Computed values

| formula | symmetry | system | theory | remark | result | measured |
|---|---|---|---|---|---|---|
| KScPb₂O₆ | Amm2 | at 10 GPa | GGA-PBEsol | - | density of states within about 0.2 eV of the Fermi level 0.021 states/eV per atom | - |
| Co₃PtNi₃ | R3m | -1% uniaxial strain along [0001] | GGA-PBEsol | - | lattice constant a 2.547 Å; lattice constant c 42.02 Å; density 11.57 g/cm³; mean distance to the nearest neighbour 2.442 Å; shortest distance from Ni to its first shell of neighbours 2.418 Å; longest distance from Ni to its first shell of neighbours 2.629 Å | - |
| TiCoPtAl | Pmmm | -2.4% biaxial strain in the (001) plane | GGA-PBE | - | density of states within about 0.2 eV of the Fermi level 0.776 states/eV per atom; mean Fermi velocity 3.109 10⁵ m/s; spin polarisation near the Fermi level 19.64 %; largest spin moment on one atom 0.826 μB; energy relative to the unstrained cell 16.56 meV/atom; mean in-plane stress, positive in tension -7.554 GPa | - |
| cubic perovskite BaTiO₃ | - | - | GW (G₀W₀@PBE) | - | calculated smallest direct gap 3.168 eV | band gap = 3.41 eV (thermal gap from high-temperature equilibrium conductivity (above 600 C), conductivity minimum vs PO2) |
| NiAs-type CrTe | - | - | HSEsol | - | calculated band gap 0.00 eV | band gap = 0 eV (B8_1 (NiAs type), metallic, no gap) |
| BaSrZr₂O₆ | P4/mmm | +0.8% uniaxial strain along [001] | r2SCAN meta-GGA | - | calculated smallest direct gap 3.809 eV | - |
| Mo | - | - | GGA-PBEsol | - | density of states within about 0.2 eV of the Fermi level 0.621 states/eV per atom; mean Fermi velocity 8.054 10⁵ m/s; shear modulus (Hill average) 129.3 GPa; Young's modulus (Hill average) 336.4 GPa; elastic constant C11 501.0 GPa; elastic constant C12 172.7 GPa | shear modulus = 125.6 GPa (bcc, polycrystal, 298 K), Young's modulus = 320 GPa (bcc), C11 = 460 GPa (bcc, single crystal, 298 K), C12 = 176 GPa (bcc, single crystal, 298 K) |
| CsFeTe₂ | C2/c | - | PET-OMat-S (machine-learned potential) | without LO-TO splitting | highest zone-center phonon 239 cm⁻¹ | - |
| Sb₂Te₃ | R3̄m | - | DFT-LDA | without LO-TO splitting | highest zone-center phonon 168 cm⁻¹ | highest zone-centre phonon = 165 cm⁻¹ (rhombohedral, Raman spectroscopy) |
| YScSi₂O₇ | C2 | +3.6% biaxial strain in the (001) plane, other dimensions held | PET-MAD-S 1.6 (machine-learned potential) | - | energy relative to the unstrained cell 32.09 meV/atom; mean in-plane stress, positive in tension 10.96 GPa | - |
| ferroelectric orthorhombic HfO₂ | - | - | GGA-PBE | - | lowest optical phonon at the zone centre (negative if imaginary) 116.4 cm⁻¹; mean electronic relative permittivity 4.992; long-wavelength refractive index (mean over directions) 2.234 | HfO2 (phase not stated): electronic permittivity = 4 (refractive index squared), refractive index = 1.95 (infrared) |
| SnSiO₄ | Cmmm | +1.6% biaxial strain in the (100) plane | DFT-LDA | - | energy relative to the unstrained cell 8.267 meV/atom; mean in-plane stress, positive in tension 8.302 GPa | - |